DFT results

When VZr3N4 (#65) is calculated with r²SCAN (remark: doubtful: it includes the strain energy of another functional's geometry), the heat of formation is -1.74 eV atom⁻¹.

When Zn5CdO6 (#146) is calculated with MACE-MPA-0 (machine-learned potential), the heat of formation is -1.49 eV atom⁻¹.

When YLaO3 (#10) is calculated with PBEsol, the heat of formation is -3.56 eV atom⁻¹.

When ordered Sc0.6In0.4N (#71) is calculated with PBEsol, the heat of formation is -1.15 eV atom⁻¹.

When BaO10 (#124) is calculated with MACE-MPA-0 (machine-learned potential) (remark: doubtful: it includes the strain energy of another functional's geometry), the heat of formation is -0.60 eV atom⁻¹.

When Tl2Ti2AsPSe10 (Cm) is calculated with r²SCAN (remark: doubtful: it includes the strain energy of another functional's geometry), the heat of formation is -0.63 eV atom⁻¹.

We ran PBEsol on ordered Zr0.5Ti0.5O2 (#12) (remark: doubtful: it includes the strain energy of another functional's geometry) and found that its heat of formation is -3.31 eV atom⁻¹. As measured, ZrTiO4 (Pbcn) has a formation enthalpy of -2024.1 kJ/mol (298 K).

When EuAl3Ga (I4mm) is calculated with PET-OMat-S (machine-learned potential), the heat of formation is -0.37 eV atom⁻¹.

We ran LDA on a sheet of ZrSe2 (#194) (1 ML) (remark: doubtful: it includes the strain energy of another functional's geometry) and found that its heat of formation is -1.15 eV atom⁻¹.

We ran PET-OMat-S (machine-learned potential) on In2ZnTe4 (#121) and found that its heat of formation is -0.39 eV atom⁻¹.

We ran PBE on SnZr2Sr3O9 (#65) and found that its heat of formation is -2.89 eV atom⁻¹.

When Sn6La10ICl (#162) is calculated with r²SCAN, the heat of formation is -1.13 eV atom⁻¹.

We ran MACE-MPA-0 (machine-learned potential) on Ga6P5As (#5) and found that its heat of formation is -0.42 eV atom⁻¹.

We ran SCAN on Hf4Sc2FeSb2 (Amm2) and found that its heat of formation is -0.43 eV atom⁻¹.

When beta-Nb2N (#162) is calculated with PBEsol, the heat of formation is -1.10 eV atom⁻¹. As measured, Nb2N (P-31m) has a formation enthalpy of -255.6 kJ/mol (298.15 K, combustion bomb calorimetry).

When W2NbTaSe3S5 (#6) is calculated with PBE+D3(BJ), the heat of formation is -0.92 eV atom⁻¹.